Calculated properties

r²SCAN predicts that Si₇Ge (P4̄3m, No. 215) has an atomic volume of 20.4 A^3/atom.
GGA-PBEsol predicts that WMoGe2Si2 (Cm) (-1% biaxial strain in the (001) plane) has an atomic volume of 13.9 A^3/atom.
MACE-MPA-0 (machine-learned potential) predicts that tetragonal KHF₂ (uniaxial strain ε = -0.75% along [100]) has an atomic volume of 14.4 A^3/atom. In the lab, unstrained KHF2 (I4/mcm) shows a volume of 13.68 Å³/atom (diffraction).
AM05 predicts that In₄Ga₂As₃Sb₃ (Amm2, No. 38) (3 GPa) has an atomic volume of 23.1 A^3/atom.
rVV10+SOC predicts that ThGa (R3̄m, No. 166) (remark: doubtful: it relaxed to a cell whose proportions differ from the given one's by over 8%) has an atomic volume of 28.5 A^3/atom. Measurements on ThGa (Pnma) find a volume of 25.58 Å³/atom (diffraction).
PBE+U gives delafossite ScCuO2 (R-3m) an atomic volume of 13.1 A^3/atom. In the lab, it shows a volume of 12.75 Å³/atom (diffraction).
GGA-PBE gives anatase TiO2 (I41/amd) (at 10 GPa) an atomic volume of 11.1 A^3/atom. Experiment gives TiO2 (I41/amd) at ambient pressure a volume of 11.17 Å³/atom (diffraction).
GGA-PBEsol predicts that ScNi₂Si₂ (I4/mmm, No. 139) has an atomic volume of 13.6 A^3/atom.
GGA-PBE gives Sr₁₃Co₂Al₁₂ (C2/m, No. 12) an atomic volume of 29.2 A^3/atom.
PET-MAD-S 1.6 (machine-learned potential) gives B2 KBr (2 GPa) an atomic volume of 28.7 A^3/atom. Measurements on KBr (Fm-3m) at ambient pressure find a volume of 35.94 Å³/atom (diffraction).
r²SCAN+rVV10 gives VSe2 (P-3m1) (remark: not the ground state; doubtful) an atomic volume of 20.6 A^3/atom.
PET-OMat-S+D3(BJ) (machine-learned potential) predicts that Al₄P₃As (P4̄m2, No. 115) (+0.75% equibiaxial strain in (001)) has an atomic volume of 21.0 A^3/atom.
GGA-PBE gives β-Ti an atomic volume of 17.2 A^3/atom. Measurements on Ti (Im-3m) find a volume of 17.68 Å³/atom (298 K, diffraction).
GGA-PBE predicts that Cd₂STe (P4̄m2, No. 115) has an atomic volume of 30.9 A^3/atom.
GGA-PBE predicts that sperrylite (PtAs₂) has an atomic volume of 18.5 A^3/atom. As measured, PtAs2 (Pa-3) has a volume of 17.70 Å³/atom (diffraction).
optB88-vdW predicts that W2MoGeSi5 (Cm) (+1.5% uniaxial strain along [001]) has an atomic volume of 14.3 A^3/atom.
GGA-PBEsol predicts that ZrMoO₆ (Pmm2, No. 25) (-3% equibiaxial strain in (100)) has an atomic volume of 14.6 A^3/atom.
GGA-PBE predicts that alpha-YC₂ has an atomic volume of 14.0 A^3/atom. In experiments on it, the volume is 13.95 Å³/atom (diffraction).
WC predicts that NiAs-type AlAs (P6₃/mmc, No. 194) has an atomic volume of 18.1 A^3/atom. Experimentally, AlAs (F-43m) has a volume of 22.67 Å³/atom (diffraction).
PET-OMat-S (machine-learned potential) predicts that In₄Al₂P₃Sb₃ (Cm, No. 8) (uniaxial strain ε = +2.4% along [100]) has an atomic volume of 29.2 A^3/atom.
r²SCAN predicts that MoGa₂ (P6₃/mmc, No. 194) has an atomic volume of 16.6 A^3/atom.
GGA-PBEsol gives PbZrO₃ (P4mm, No. 99) an atomic volume of 14.4 A^3/atom. As measured, PbZrO3 (Pbam) has a volume of 14.27 Å³/atom (100 K, diffraction).
r²SCAN+rVV10 predicts that h-BN (P63/mmc) (+1% biaxial strain in the (0001) plane) has an atomic volume of 9.0 A^3/atom. When unstrained BN (P63/mmc) is measured, the volume is 9.04 Å³/atom (diffraction).
MACE-MPA-0 (machine-learned potential) gives PdO (F4̄3m, No. 216) an atomic volume of 15.0 A^3/atom. When PdO (P42/mmc) is measured, the volume is 12.23 Å³/atom (diffraction).
SevenNet-0 (machine-learned potential) gives Co₃Fe (C2/m, No. 12) (-2.4% equibiaxial strain in (001)) an atomic volume of 10.9 A^3/atom.
r²SCAN predicts that Ru4GeSi3 (R3) has an atomic volume of 13.4 A^3/atom.
MACE-MPA-0 (machine-learned potential) predicts that Fe₃Co₂Ni₇ (Amm2, No. 38) has an atomic volume of 11.2 A^3/atom.
rigid-ion Morse (force field) predicts that Li₂MgGeO₄ (C2/m, No. 12) has an atomic volume of 8.9 A^3/atom.
BLYP gives Al₂NP (R3̄m, No. 166) an atomic volume of 12.5 A^3/atom.
PET-MAD-S 1.6 (machine-learned potential) predicts that TiTaSi2 (R-3m) has an atomic volume of 16.5 A^3/atom.
GGA-PBEsol predicts that Li₂BiNbO₆ (R3, No. 146) has an atomic volume of 11.0 A^3/atom.
GGA-PBE gives Zr₄Mo₂CN (P3̄m1, No. 164) an atomic volume of 16.2 A^3/atom.